Crystal  Space group  Case  experiment  Functional  Remark  Result
Ca8Sb5P  I-4, #82  neutral native Sb interstitial, 28-atom supercell, elemental reference states  -  GAM  doubtful: it includes the strain energy of another functional's geometry  defect formation enthalpy ΔHf 0.91 eV
Cu2HgSnTe4  I-42m  -  -  HSE12  doubtful  theoretical largest spacing between adjacent energy levels near the Fermi level 0.642 eV; theoretical occupied-unoccupied gap 0.642 eV
Cd8SeTe7  P3m1, #156  Bi replacing Te (site 1 of 7), 1 of 21 replaced  -  r2SCAN0  -  theoretical largest spacing between adjacent energy levels near the Fermi level 0.952 eV; theoretical occupied-unoccupied gap 0.000 eV
ZrNbSnS6  P3m1, #156  As replacing S (site 5 of 6), 1 of 24 replaced  -  OFR2  -  mean density of states in a window of roughly ±0.4 eV centred on EF 0.331 states/eV per atom
TiCoGe  P31m  Mo substituting for Ge (next to 3 Co and 6 Ti), 1 in 9  -  MACE-MPA-0 (machine-learned potential)  doubtful  substitution energy 2.72 eV
scheelite-type lanthanum arsenate  -  Ge replacing As, 1 of 4 replaced  -  r2SCAN+rVV10  -  net spin magnetisation per cell 1 μ_B; largest local spin magnetic moment μ_spin 0.172 μ_B
BeZnTe2  P3m1  (11-20) surface, 10.3 Å film  -  HSE06 hybrid DFT  -  surface formation energy 0.24 J/m²
Ag3AuSn2S4Te2  P1  -  -  DFT (PBEsol)  -  volumetric mass density 6.060 g/cc; average nearest-neighbor distance 2.453 angstrom; lattice parameter a 6.964 angstrom; cell parameter along the b axis 7.082 angstrom; lattice parameter c 7.146 angstrom; average distance from Ag to its 4 nearest neighbors 2.588 angstrom
titanium dioxide-II  -  -  TiO2 (Pbcn): band gap = 3.18 eV (powder, nanostructure, valence-loss EELS and UV-VIS diffuse reflectance)  HSE06 hybrid DFT  -  theoretical largest spacing between adjacent energy levels near the Fermi level 4.190 eV; theoretical occupied-unoccupied gap 4.190 eV
Ba2Ru7O18  P-1, #2  Mn replacing Ru (site 3 of 4), 1 of 7 replaced  -  r2SCAN meta-GGA  doubtful  lattice parameter a 6.732 angstrom; cell parameter along the b axis 7.105 angstrom; lattice parameter c 7.471 angstrom; mean distance between the dopant and its 6 nearest neighbours 1.923 angstrom; lattice volume change on a per-atom basis -1.379 %
(010)-oriented PtSn2 surface  P21/c, #14  13.1 Å thick film  -  DFT (PBEsol)  -  surface formation energy 0.93 J/m²
(001)-oriented TiPd8 surface  I4/mmm, #139  3.9 Å thick film  -  DFT (PBEsol)  doubtful  mean density of states in a window of roughly ±0.2 eV centred on EF 1.105 states/eV per atom